crystal	space group	system	functional	remark	result	experiment
ordered Ga0.5Al0.5N	P3m1, No. 156	-	GGA-PBEsol	-	calculated lowest direct bandgap 2.729 eV	-
Al2AsSb	R3m	+3% uniaxial strain along [11-20], other dimensions held	SevenNet-0 (machine-learned potential)	without LO-TO splitting	ω_max(Γ) 300 cm-1	-
Al3B5N8	Imm2, No. 44	at 1.5 GPa	optB88-vdW	doubtful	hole effective mass (harmonic mean over directions) 1.905 m₀	-
TiCu	P-6m2, No. 187	at 5 GPa	GGA-PBEsol	-	average volume per atom 13.2 A^3/atom	TiCu (P4/mmm) at ambient pressure: volume = 14.08 Å³/atom (diffraction)
TaS2	R-3m, No. 166	-	PBE+D3(BJ)	-	average DOS within approximately ±0.2 eV of the Fermi level 0.471 states/eV per atom; mean Fermi velocity ⟨v_F⟩ 5.488 10⁵ m/s; ħω_p (directional average) 4.756 eV; unscreened plasma energy in the basal plane 5.695 eV; free-carrier plasma energy in the c direction 1.732 eV; ⟨ρλ⟩ (orientational average) 13.49 10⁻¹⁶ Ω m²	TaS2 (P63/mmc): plasma energy = 2.98 eV (single crystal, in the basal plane, in-plane reflectivity), plasma energy = 2.98 eV (roughly, in the basal plane, from the integrated optical conductivity, on a single crystal)
ScNbN2Cl2	P-6m2, No. 187	-	rev-vdW-DF2	-	average DOS within approximately ±0.2 eV of the Fermi level 0.733 states/eV per atom; modulus of rigidity (Hill average) 27.20 GPa; Hill Young's modulus E_H 70.46 GPa; c11 188.5 GPa; c12 100.7 GPa; c13 20.24 GPa	-
ordered Zn0.5Hg0.5Se0.5Te0.5	R3m, No. 160	-1.5% biaxial strain in the (10-10) plane	GGA-PBE	-	strain energy per atom 3.521 meV/atom; average of the two in-plane principal stresses (tension taken as positive) -1.125 GPa	-
EuAu5	P6/mmm	-	GGA-PBEsol	-	density 15.51 g/cm³; average distance from each atom to its closest neighbor 2.846 Å; unit-cell parameter a 5.522 Å; c-axis length 4.609 Å; mean bond length between the Eu site and its 18 nearest neighbours 3.460 Å	a = 5.576, c = 4.575 Å (diffraction)